formula, space group, system, expt., method, remark, result
HfZrPd12In2, I4/mmm, -, -, HSE12, -, average volume per atom 15.9 A^3/atom
MnAu5Cu6, Immm, -, -, PBEsol, -, density of electronic states g(E) within roughly 0.4 eV on either side of the Fermi level 0.345 states/eV per atom; spin polarisation near the Fermi level -19.28 %; VRH shear modulus G 48.82 GPa; E_Hill 133.3 GPa; highest spin moment of any atom 3.733 μB; Poisson's ratio (Hill) 0.366
La4AlSbSeS, P-1, -, -, HSE12s, -, theoretical band gap 0.00 eV
NbTa2NiAl8, Fmmm, -, -, SevenNet-0 (machine-learned potential), -, elastic Debye temperature θD 297.0 K
MnAl2(010) surface, Fddd, t_film = 3.9 Å, -, r2SCAN, -, magnetization M 1.26 μB/atom
NbP2(110) surface, C2/m, t_film = 12.0 Å, -, vdW-DF3-opt2, doubtful: it includes the strain energy of another functional's geometry, surface formation energy 1.85 J m⁻²
Pb3Sc4O9, R-3m, -, -, LDA, -, theoretical band gap 2.13 eV
AuCu2Zn(100) surface, I4/mmm, t_film = 7.5 Å, -, r²SCAN+SOC, -, E_vac − EF 4.51 eV
AgZn3InS5, P1, "Sb(S) center (site 2 of 10), site fraction 1/20", -, HSE06, -, substitutional energy 2.85 eV
wurtzite BeO, P63mc, "Rh substituting for Be, 1 in 18", -, HSE06, doubtful: two programs disagree under PBEsol, highest spin moment of any atom 2.176 μB
RuNi2Al3(101) surface, P4/mmm, t_film = 11.2 Å, -, r2SCAN, -, density of electronic states g(E) within roughly 0.2 eV on either side of the Fermi level 0.516 states/eV per atom
NbTi3O8, Cm, -, -, r2SCAN, -, density of electronic states g(E) within roughly 0.4 eV on either side of the Fermi level 0.526 states/eV per atom
Ni2AgAl3(110) surface, P4/mmm, t_film = 10.2 Å, -, HSE06, doubtful, density of electronic states g(E) within roughly 0.2 eV on either side of the Fermi level 0.290 states/eV per atom
Nb2GaC(11-20) surface, R-3m, t_film = 7.8 Å, -, HSE06, doubtful: it includes the strain energy of another functional's geometry, surface formation energy 2.56 J m⁻²
PdSe2, Pa-3, "Zn substituting for Pd, 1 in 8", -, PBEsol, -, density of electronic states g(E) within roughly 0.4 eV on either side of the Fermi level 0.566 states/eV per atom
MoSi7C8, I-4m2, "Sb(Si) center (site 1 of 2), site fraction 1/14", -, HSE06, -, density of electronic states g(E) within roughly 0.4 eV on either side of the Fermi level 0.129 states/eV per atom; spin polarisation near the Fermi level 13.95 %; net μ_spin per cell 4.286 μB; highest spin moment of any atom 1.175 μB
Ti2Co2Cu(100) surface, P4/mbm, t_film = 6.7 Å, -, LDA, -, density of electronic states g(E) within roughly 0.2 eV on either side of the Fermi level 1.056 states/eV per atom
Ca5Zn4Ge(110) surface, P4/mmm, t_film = 5.1 Å, -, r²SCAN+SOC, -, density of electronic states g(E) within roughly 0.2 eV on either side of the Fermi level 0.539 states/eV per atom
β-Y2Si2O7, -, "Ru(Si) center, 16.7% Ru doping", -, optB88-vdW, -, theoretical E_LUMO − E_HOMO 1.221 eV
Ca2AgSi3, Fmmm, "Pt(Ag) center, site fraction 1/4", -, HSE06, -, density of electronic states g(E) within roughly 0.4 eV on either side of the Fermi level 0.174 states/eV per atom
Ba6PtS5, C2/m, -, -, PBEsol, -, average volume per atom 31.6 A^3/atom
Y2PtSi, P21/m, -, -, HSE06, -, theoretical band gap 0.00 eV
CrAg7, Fm-3m, "Va(Ag)[0] center (next to 10 Ag and 2 Cr), Cr-rich environment, 32 atoms per supercell", -, PET-OMat-S (machine-learned potential), -, formation enthalpy 1.01 eV
famatinite-type Cu3AsSe4, -, "Ge(Cu) center (site 2 of 2), site fraction 1/12", -, r2SCAN, -, a-axis length 5.586 Å; unit-cell edge length c 11.31 Å; mean dopant–neighbour distance over the 4 closest atoms 2.403 Å; relative change in volume per atom 2.986 %
CaIr2SiGe, I4mm, -, -, SCAN, -, density of electronic states g(E) within roughly 0.4 eV on either side of the Fermi level 0.278 states/eV per atom
Ta3WMn2, P4/mmm, -, -, MACE-MPA-0 (machine-learned potential), without LO-TO splitting, highest-frequency Γ mode without LO–TO splitting 256 cm^-1
Ni3V2O8, Cmce, "Au(Ni) center (site 2 of 2), site fraction 1/6", "undoped Ni3V2O8 (Kagome staircase, commensurate antiferromagnetic state, Cmce): band gap = 2.35 eV (single crystal, 1.6 K, optical absorption)", HSE06, "doubtful: the moment doesn't fit the electron count, so bands are partly filled on this k-mesh", theoretical width of the largest electronic gap close to EF 1.591 eV; theoretical E_LUMO − E_HOMO 0.000 eV; net μ_spin per cell 10 μB; highest spin moment of any atom 1.713 μB
beta-GaSe, P63/mmc, "Ag(Se) center, site fraction 1/16", undoped GaSe (P63/mmc): band gap = 2.0 eV, DD-r²SCANH, doubtful, theoretical width of the largest electronic gap close to EF 0.576 eV; net μ_spin per cell 0.500 μB; highest spin moment of any atom 0.046 μB
Y2Sc2CSb2, I4/mmm, "(100) surface, 8.9 Å film", -, r2SCAN, -, avg. NN distance rNN 2.535 Å; film thickness t from the outermost nuclear positions 6.862 Å; minimum interatomic distance 2.192 Å
LiAlSi2O6(001) surface, C2/c, t_film = 9.8 Å, -, SevenNet-l3i5 (machine-learned potential), -, surface formation energy 1.34 J m⁻²
MgZrRuRh, F-43m, "(110) surface, 6.7 Å film", -, HSE06, doubtful: it includes the strain energy of another functional's geometry, surface formation energy 2.07 J m⁻²
SrLa2Cu3Ag3, P-62m, -, -, PET-OMAD-S (machine-learned potential), doubtful: it relaxed to a cell whose proportions differ from the given one's by over 8%, polycrystalline transverse sound velocity 1.558 km/s; elastic Debye temperature θD 186.2 K